Calculated properties

Compound, Symmetry, System, Functional, Cell volume per atom [Å³/atom], measured
Li2MgZnAs2, P-4m2, -, GGA-PBEsol, 18.2, -
Al2Se3, Imm2, -, r²SCAN, 25.4, Al2Se3 (Cc): volume = 24.63 Å³/atom (diffraction)
In3GaAs2NSb, Cm, -, SevenNet-0 (machine-learned potential), 26.1, -
W3Cr, Pm-3n, -, rMS-RPBEl, 14.9, -
Ca2AuO2Br, R-3m, -, GGA-PBEsol, 19.4, -
Hg2Cd3S4Se, R3m, +3% (0001) biaxial strain, Stillinger-Weber (force field), 26.5, -
LiZn2ScSe4, I-42m, -, MACE-MPA-0 (machine-learned potential), 25.0, -
Zr6PdSi2, P-62m, -, mBEEF, 19.7, -
Sc6Al2CO, Fm-3m, -, TM, 17.4, -
Na2InAlSeS3, P1, -, r²SCAN, 25.3, -
IrPdAl4, C2/m, -, MS0, 14.3, -
SnCu, P6/mmm, -, PET-OMat-S (machine-learned potential), 19.7, SnCu (P63/mmc): volume = 19.33 Å³/atom (diffraction)